Simulation summary

Calculations on Al$_3$NiLuLa$_2$Ge$_2$ (Amm2) (uniaxial strain ∥ [010]: +1%) with MACE-MPA-0 (machine-learned potential) yield a mean atomic volume of 21.0 Å³ per atom.
Calculations on La$_4$PTe$_3$ (I4/mmm) with PET-OMat-S (machine-learned potential) yield a θ$_D$ from elastic constants of 205.5 K.
Calculations on MgIrRhAl (F-43m) (+2% biaxial strain in the (001) plane) with DFT (LDA) yield a DOS within ~0.2 eV of E$_F$ of 0.271 states/eV per atom, a mean carrier speed at the Fermi energy of 9.083 10⁵ m/s, an energy difference ΔE with respect to the unstrained lattice of 11.91 meV atom⁻¹ and an average in-plane stress (tensile positive) of 6.923 GPa.
Calculations on Zr$_5$Si$_2$C$_3$ (R-3m) with DFT-PBEsol yield a DOS within ~0.2 eV of E$_F$ of 0.295 states/eV per atom, a shear modulus (VRH average) of 115.8 GPa, a modulus of elasticity (Hill average) of 283.7 GPa, an elastic stiffness coefficient c$_{11}$ of 311.0 GPa, an elastic stiffness coefficient c$_{12}$ of 89.63 GPa and an elastic stiffness coefficient c$_{13}$ of 109.8 GPa.
Calculations on an atomically thin sheet of ordered W$_{0.5}$Mo$_{0.5}$S$_{1.5}$Se$_{0.5}$ (uniaxial ΔL/L$_0$ = +1% along the in-plane direction orthogonal to a shortest lattice vector) with HISS (remark: doubtful) yield a CBM depth below vacuum of 4.32 eV.
Calculations on MoWRuO$_8$ (Cm) (-1.5% (100) biaxial strain) with DFT-PBEsol yield an a of 20.42 angstrom, a unit cell dimension b of 3.768 angstrom, a cell parameter along the c axis of 3.694 angstrom, a mass per unit volume of 5.947 g/cm3, an average nearest-neighbor distance ⟨d$_{NN}$⟩ of 1.839 angstrom and a smallest first-neighbour distance of tungsten of 1.758 angstrom.
Calculations on KLa$_5$S$_8$ (I-4) with DFT-PBEsol yield a formation energy per atom of -2.16 eV per atom.
With DFT-r2SCAN, we obtain for ULi$_3$O$_4$ (I4/mmm) a largest local magnetic moment (spin contribution) of 1.090 μB.
Calculations on NbHf$_2$Te$_6$ (C2/m) with rev-vdW-DF2 yield a DOS within ~0.2 eV of E$_F$ of 0.532 states/eV per atom.
Calculations on B$_4$BiAsSb$_2$ (Amm2) (+1.6% biaxial strain parallel to (001), zero out-of-plane strain) with DFT-r2SCAN yield a median optical excitation energy of 4.609 eV, an energy difference ΔE with respect to the unstrained lattice of 6.704 meV atom⁻¹ and an average in-plane stress (tensile positive) of 3.769 GPa.
With DFT-HSE06, we obtain for BaMgNH (P63mc) a calculated direct band gap of 3.040 eV and a median optical excitation energy of 5.996 eV.
Calculations on In2B3As3Sb2 (Imm2) with DFT (LDA) yield a calculated E$_{gap}$ of 0.00 eV.
With HISS, we obtain for Ni$_2$Fe$_7$ (P-3m1) (+1.2% (0001) biaxial strain) (remark: doubtful: the cells may be in different spin or electronic states, so their differences needn't come from the stated change) a magnetization M of 2.46 μ_B/atom.
Calculations on V$_2$Zn$_3$O$_8$ (R-3m) (+1% (0001) biaxial strain) with DFT (LDA) yield a calculated direct band gap of 2.933 eV. In the lab, unstrained V2Zn3O8 (Cmce) shows a band gap of 2.96 eV (powder, UV-vis absorption edge with integrating sphere).
With DFT-HSE06, we obtain for Ga$_2$Al$_4$IrCe (P4/mmm) (P = 1.5 GPa) a DOS within ~0.2 eV of E$_F$ of 0.330 states/eV per atom.
Calculations on Ni$_3$CuFe (Imm2) with DFT-HSE06 (remark: doubtful: it includes the strain energy of another functional's geometry) yield a formation energy per atom of -0.05 eV per atom.
With AM05, we obtain for Rb2NaCoH6 (P-3m1) a mean atomic volume of 17.0 Å³ per atom.
Calculations on kesterite-type ZnCu$_2$GeTe$_4$ (uniaxial strain ∥ [001]: +1.5%) with optPBE-vdW yield a mean atomic volume of 28.7 Å³ per atom.
With DFT-r2SCAN, we obtain for Pd$_5$MnCd$_4$ (P4/mmm) (magnetic moments reversed on every other (110) plane) a DOS within ~0.4 eV of E$_F$ of 0.286 states/eV per atom and a largest local magnetic moment (spin contribution) of 4.007 μB.
With HSE06+D3, we obtain for AuCl$_3$ (P2$_1$/c) (-1% (001) biaxial strain) a mean atomic volume of 28.2 Å³ per atom. Measurements on unstrained AuCl3 (P21/c) find a volume of 26.81 Å³/atom (diffraction).
With SOGGA, we obtain for Sc8AlInBi2N4 (Imm2) a DOS within ~0.4 eV of E$_F$ of 0.491 states/eV per atom.
With DFT-HSE06, we obtain for Mo$_{15}$Ti (Pm-3m) (remark: doubtful) a DOS within ~0.4 eV of E$_F$ of 0.398 states/eV per atom.
Calculations on Na2AuCoO4 (Pm) with MS1 yield a magnetization M of 0.00 μ_B/atom.
With DFT-r2SCAN, we obtain for Sn$_6$S$_2$PoTe$_3$ (C2/m) (+2.25% [010] uniaxial strain, lateral dimensions fixed) a reflectance at 589 nm of 65.24 %, a refractive index at 589 nm of 4.146, an extinction coefficient κ (λ = 589 nm) of 4.608, a refractive index at 193 nm of 1.231 and an extinction coefficient κ (λ = 193 nm) of 1.479.